Computed values

When ordered CdSe0.125Te0.875 in P-42m is calculated with N12, the volume per atom is 33.8 Å³ per atom.
When ordered Sn0.5Ge0.25Si0.25 in C2/m is calculated with hybrid DFT (HSE06), the volume per atom is 27.6 Å³ per atom.
We ran HSEsol on BaAuAgSnGe in C2 and found that its volume per atom is 23.9 Å³ per atom.
We ran DFT (r2SCAN) on AgGaSe2O8 in C2/m and found that its volume per atom is 13.3 Å³ per atom.
When IrZnIn2 in P63/mmc is calculated with DFT (r2SCAN), the volume per atom is 18.4 Å³ per atom.
We ran DFT-PBEsol on K3RbGe2As4 in Cm (uniaxial [100] strain of -1%) and found that its volume per atom is 30.8 Å³ per atom.
We ran hybrid DFT (HSE06) on VTiSi2C4 in P3m1 and found that its volume per atom is 11.2 Å³ per atom.
When Hf4SnPbAs6 in I-42m (-0.8% equibiaxial strain in (100)) is calculated with DFT-PBEsol, the volume per atom is 19.7 Å³ per atom.
When monoclinic LaBO3 is calculated with DFT-PBEsol, the volume per atom is 12.6 Å³ per atom. Experimentally, it has a volume of 12.86 Å³/atom (diffraction).
When Ti2BiSbAs2 in Cm is calculated with DFT-PBEsol, the volume per atom is 19.3 Å³ per atom.
When Heusler ScCu2In in Fm-3m (-2% equibiaxial strain in (001)) is calculated with CHGNet 0.3.0 (machine-learned potential), the volume per atom is 16.3 Å³ per atom. In experiments on unstrained ScCu2In (Fm-3m), the volume is 16.09 Å³/atom (diffraction).
When Mg3Pt2Cu in Cmmm is calculated with r2SCAN+rVV10, the volume per atom is 15.2 Å³ per atom.
When LaBi2As in C2/m is calculated with DFT (r2SCAN), the volume per atom is 28.5 Å³ per atom.
When LaGa3Al2 in P-3m1 is calculated with r2SCAN-L, the volume per atom is 20.0 Å³ per atom.
We ran DFT-PBEsol on AgAlTe2 in I-42d (uniaxial [110] strain of -0.8%) and found that its volume per atom is 29.8 Å³ per atom. Experiment gives unstrained AgAlTe2 (I-42d) a volume of 29.31 Å³/atom (diffraction).
We ran SevenNet-0+D3(BJ) (machine-learned potential) on LiAlSe2O8 in C2/m and found that its volume per atom is 11.4 Å³ per atom.
We ran optB88-vdW on Cs2K2Mg4SbAs3 in I4mm and found that its volume per atom is 30.5 Å³ per atom.
We ran SCAN+rVV10 on In7P2As2Sb3 in I-4m2 and found that its volume per atom is 29.8 Å³ per atom.
When AlNbO4 in P21/c is calculated with DFT (r2SCAN), the volume per atom is 10.4 Å³ per atom.
We ran PET-MAD-S 1.6+D3(BJ) (machine-learned potential) on Hf2SnS6 in P-3m1 (under an applied pressure of 1.5 GPa) and found that its volume per atom is 21.6 Å³ per atom.
We ran PET-MAD-S 1.6 (machine-learned potential) on Ba3SrGa4Si4 in P-6m2 and found that its volume per atom is 25.7 Å³ per atom.
When ScCoNi2B2 in Cccm is calculated with MACE-MPA-0 (machine-learned potential), the volume per atom is 10.3 Å³ per atom.
When PbZn3Se2Te2 in Pm is calculated with PET-OMat-S (machine-learned potential), the volume per atom is 29.6 Å³ per atom.
When GaAl3As2BiSb in Cm is calculated with PET-OMAD-S (machine-learned potential), the volume per atom is 26.4 Å³ per atom.